Hf₃Zr₂TiCu₆ (space group Cmm2)
functional: PET-MAD-S 1.6 (machine-learned potential)
bulk modulus K: 115 GPa

Ru2NiAl2 (space group I4mm), +2.4% uniaxial strain along [001]
functional: LAK
theoretical band gap: 0.00 eV

In2Ga2AlSb5 (space group C222)
functional: hybrid DFT (HSE06)
ΔH_f: -0.24 eV per atom

Sn7SSe4Te2 (space group R-3m)
functional: MACE-MPA-0 (machine-learned potential)
bulk modulus K: 45 GPa

Ta₃Nb₄Ru₆ (space group R3̄m)
functional: PET-OMat-S (machine-learned potential)
lowest ω_opt(Γ) (< 0 if imaginary): 58.77 cm⁻¹

LaYRh₂In₄ (space group C2/m), under 1.5 GPa pressure
functional: SCAN
theoretical band gap: 0.00 eV

Ge4SiC (space group P3m1), at 15 GPa
functional: GAM
volume: 16.9 Å³ per atom

Cs2CdPbO4 (space group P2/m)
functional: DFT (r2SCAN)
lattice constant a: 6.092 Å
b: 3.546 Å
c-axis lattice parameter: 7.024 Å
volumetric mass density: 7.426 g/cc
average nearest-neighbor distance: 2.440 Å

ZrNb2ReS8 (space group P3m1), +2.25% shear strain between [1-100] and [11-20]
functional: vdW-DF2
D(E) averaged from about 0.4 eV below to about 0.4 eV above E_F: 0.598 states/eV per atom

In2SnSe (space group Pmn21)
functional: hybrid DFT (HSE06)
remark: doubtful: it includes the strain energy of another functional's geometry
ΔH_f: -0.24 eV per atom

TlCaSbBr₆ (space group P312)
functional: DFT (PBEsol)
remark: doubtful
effective mass of electrons: 1.08 m_0

In₂GaN₃ (space group Immm)
functional: DFT (r2SCAN)
volume: 11.6 Å³ per atom

GaAl₂N₃ (space group P3m1)
functional: DFT (PBEsol)
lowest ω_opt(Γ) (< 0 if imaginary): 144.6 cm⁻¹
average high-frequency dielectric constant: 4.984
zero-frequency electronic refractive index (directional average): 2.232
birefringence Δn (n_e − n_o): -0.003
experiment: GaAl2N3 (alloy, P63mc): refractive index 2.176 (film, in the basal plane, prism coupling at 632.8 nm)

LaN (space group Fm-3m), on the lattice of ThN
functional: DFT (PBEsol)
bulk modulus K: 166 GPa
experiment: LaN (Fm-3m): bulk modulus 135.5 GPa (powder, high-pressure XRD)

NiPt3O8 (space group P-3m1), +0.75% biaxial strain in the (0001) plane
functional: r2SCAN+rVV10
volume: 11.1 Å³ per atom

TaPtSe4 (space group P-3m1), P-3m1 order with 0% unlike pairs
functional: MS-B86bl
D(E) averaged from about 0.4 eV below to about 0.4 eV above E_F: 0.297 states/eV per atom

LaIr2SnSi (space group I4mm), on the lattice of LaIr2GeSi
functional: hybrid DFT (HSE06)
theoretical band gap: 0.00 eV

Fe6PtPd (space group Cm)
functional: EAM (force field)
v_t (polycrystal): 1.995 km/s
Θ_D (elastic): 290.1 K

Cs₆AgAuSe₂ (space group P6̄m2)
functional: WC
remark: doubtful: it includes the strain energy of another functional's geometry
ΔH_f: -0.49 eV per atom

pyrite-type platinum(IV) oxide
functional: DFT (PBEsol)
reflectivity at 589 nm: 28.89 %
refractive index n (λ = 589 nm): 3.076
refractive index n (λ = 193 nm): 1.347

CN₂OSe₂ (space group P2₁2₁2₁), under 1 GPa pressure
functional: rev-vdW-DF2
effective mass of electrons: 1.29 m_0

trimanganese silicide (Mn₃Si) (space group Pm3̄n), under 2 GPa pressure
functional: OFR2
D(E) averaged from about 0.2 eV below to about 0.2 eV above E_F: 1.269 states/eV per atom
spin polarization ratio near the Fermi energy: 44.36 %
largest atomic spin magnetic moment: 0.762 μB
experiment: Mn3Si (Fm-3m) at ambient pressure: ordered moment 1.72 μB (single crystal, for Mn, single-crystal neutron diffraction)

layered lithium nickelate (space group R3̄m)
functional: DFT (PBEsol)
D(E) averaged from about 0.2 eV below to about 0.2 eV above E_F: 0.591 states/eV per atom
Fermi-surface average of v_F: 1.649 10⁵ m/s
spin polarization ratio near the Fermi energy: 99.89 %
largest atomic spin magnetic moment: 0.736 μB

Cu3In (space group Fm-3m)
functional: DFT (r2SCAN)
lattice constant a: 6.048 Å
volumetric mass density: 9.171 g/cc
average nearest-neighbor distance: 2.619 Å

ordered ZnGeSb₁.₅P₀.₅ (space group C2)
functional: hybrid DFT (HSE06)
theoretical minimum direct band gap: 0.808 eV

WOs₃ (space group Pmmn)
functional: DFT (PBEsol)
D(E) averaged from about 0.2 eV below to about 0.2 eV above E_F: 0.781 states/eV per atom
arithmetic mean of the Voigt and Reuss shear moduli: 238.9 GPa
Hill Young's modulus E_H: 598.0 GPa
Poisson's ratio (Voigt–Reuss–Hill average): 0.252
longitudinal wave speed c_L in a polycrystal: 5.737 km/s
v_t (polycrystal): 3.305 km/s

Sb4Se3 (space group R-3m)
functional: PET-OMAD-S+D3(BJ) (machine-learned potential)
ΔH_f: -0.17 eV per atom

C₅FeO₅ (space group C2/c), biaxially strained by +1% in the (001) plane
functional: HISS
remark: doubtful
hole effective mass m_h* harmonically averaged over directions: 7.021 m_0

ordered Sn₀.₅Si₃.₅Ge₃C (space group R3m), biaxially strained by -0.8% in the (0001) plane
functional: DFT (r2SCAN)
volume: 19.0 Å³ per atom

Ti₃C₂As (space group P6₃/mmc), biaxially strained by -2% in the (101̄0) plane
functional: DFT (r2SCAN)
D(E) averaged from about 0.4 eV below to about 0.4 eV above E_F: 0.381 states/eV per atom
energy difference ΔE with respect to the unstrained lattice: 9.529 meV/atom
mean in-plane normal stress in the tension-positive convention: -7.128 GPa

AgO₂F (space group C222₁)
functional: DFT (LDA)
D(E) averaged from about 0.2 eV below to about 0.2 eV above E_F: 0.197 states/eV per atom

Mo4AuGeC2 (space group P-6m2)
functional: DFT (PBEsol)
C33: 345.4 GPa
C44: 77.76 GPa
Poisson's ratio (Voigt–Reuss–Hill average): 0.340
longitudinal wave speed c_L in a polycrystal: 5.733 km/s
v_t (polycrystal): 2.823 km/s
Θ_D (elastic): 397.8 K